Simulation summary

formula, space group, theory, cell volume per atom [Å^3/atom], measured
synchysite CaCe(CO3)2F, -, r2SCAN+U, 12, volume 12.14 Å³/atom (diffraction)
Al2Am6SiS14, "P3, trigonal", r2SCAN, 22, -
Ag2AuSn4, C2/m, r2SCAN, 23, -
Mg2Ir5B2P, "P4/mbm, tetragonal", r2SCAN, 13, -
Pd2SbTe2, P63/mmc, r2SCAN+rVV10, 23, -
Cs2CeCl6, "Fm-3m, cubic", r2SCAN+rVV10, 32, Cs2CeCl6 (P-3m1): volume 32.48 Å³/atom (diffraction)
C18H12BrNO3, "P1, triclinic", r2SCAN+rVV10, 11, -
PdSe2S2, P-1, r2SCAN, 21, -
ErZnGa, "P63/mmc, hexagonal", r2SCAN, 19, -
RbRa4O5, C2/m, r2SCAN, 23, -
Ag2BO2F, "Cmcm, orthorhombic", r2SCAN, 15, -
RbHg3F7, "C2/m, monoclinic", r2SCAN, 16, -
Cr2Rh5, "C2/c, monoclinic", r2SCAN, 14, -
ZrCrB, "P4/nmm, tetragonal", r2SCAN, 13, -
NaZnCl3, "C2/c, monoclinic", r2SCAN+rVV10, 25, -
CuAlF5, Immm, r2SCAN, 11, -
CsAcPo2, "R-3m, rhombohedral", r2SCAN+rVV10, 48, -
MgAu5, "P-62m, hexagonal", r2SCAN, 17, -
Sr3LaCo4O12, "Pm, monoclinic", r2SCAN+U, 12, -
CsK3Ag2As2, "Pm, monoclinic", r2SCAN+rVV10, 31, -
C5H8Cu2N4, "Pna21, orthorhombic", r2SCAN+rVV10, 10, volume 10.85 Å³/atom (diffraction)
La8Bi5Te, "I-4, tetragonal", r2SCAN+rVV10, 34, -
ZrCoCuIn, "F-43m, cubic", r2SCAN, 16, -
La4Rh2Cu, Cm, r2SCAN, 28, -